Q: What does hybrid DFT (HSE06) give for Cs4CuP2Cl12 [C2/m]?
A: The theoretical band gap is 2.20 eV.

Task: estimate the hybrid DFT (HSE06) result for ZnAlCrS4 [Imma].
Answer: theoretical band gap 2.61 eV

Q: What does hybrid DFT (HSE06) give for Y4Te2SeS4 [C2/m, monoclinic]?
A: The theoretical band gap is 2.18 eV.

Q: What does hybrid DFT (HSE06) give for YPd3S4 [Pm-3n]?
A: The theoretical band gap is 0.00 eV.

Q: What does hybrid DFT (HSE06) give for Na3AgGe [Cmcm]?
A: The theoretical band gap is 0.00 eV.

Task: estimate the hybrid DFT (HSE06) result for CuMgP4O12 [C2/c].
Answer: theoretical band gap 4.20 eV

Task: estimate the r2SCAN+rVV10 result for HoSmCl3 [C2/m, monoclinic] (remark: 4f levels left out).
Answer: theoretical band gap 0.78 eV

Q: What does hybrid DFT (HSE06) give for PaFe2Tl3O6 [P-3m1, trigonal]?
A: The theoretical band gap is 2.37 eV.

Q: What does hybrid DFT (HSE06) give for Ni3AgBa2F12 [C2/m, monoclinic]?
A: The theoretical band gap is 1.87 eV.

Q: What does hybrid DFT (HSE06) give for SnAu6Mg5 [Cmmm, orthorhombic]?
A: The theoretical band gap is 0.00 eV.

Task: estimate the DFT (r2SCAN) result for TiSc6S8 [Fm-3m, cubic].
Answer: theoretical band gap 0.00 eV

Task: estimate the r2SCAN+U+rVV10 result for (NH4)2V(NH3)Cl5 [Pnma].
Answer: theoretical band gap 1.59 eV

Q: What does r2SCAN+rVV10 give for MgZnTe2 [I-42d]?
A: The theoretical band gap is 2.44 eV.

Q: What does hybrid DFT (HSE06) give for KYSe2 [R-3m]?
A: The theoretical band gap is 2.77 eV.

Task: estimate the hybrid DFT (HSE06) result for HgMnSbI6 [P312].
Answer: theoretical band gap 0.00 eV

Q: What does hybrid DFT (HSE06) give for (NH4)2SO3·H2O [P21/c, monoclinic]?
A: The theoretical band gap is 6.27 eV.

Task: estimate the DFT (r2SCAN) result for Na4LiBiO5 [C2/m].
Answer: theoretical band gap 1.62 eV

Task: estimate the hybrid DFT (HSE06) result for PtFe3As8 [P2/m, monoclinic].
Answer: theoretical band gap 0.00 eV

Task: estimate the DFT (r2SCAN) result for Hf2Zr3TaN6 [C2/m].
Answer: theoretical band gap 0.00 eV

Task: estimate the hybrid DFT (HSE06) result for Ba4SnP [C2/c].
Answer: theoretical band gap 0.00 eV

Task: estimate the DFT (r2SCAN) result for In3RhY2 [Pmm2, orthorhombic].
Answer: theoretical band gap 0.00 eV

Q: What does hybrid DFT (HSE06) give for MoCaSr2O6 [C2/m, monoclinic]?
A: The theoretical band gap is 3.68 eV.
Measurements on MoCaSr2O6 (P21/c) find a band gap of 2.7 eV (powder, diffuse reflectance).

Task: estimate the hybrid DFT (HSE06) result for CsZnTiOF5 [Imma].
Answer: theoretical band gap 4.93 eV

Q: What does hybrid DFT (HSE06) give for Cs2Rb4ZnFeO5 [Cm]?
A: The theoretical band gap is 2.43 eV.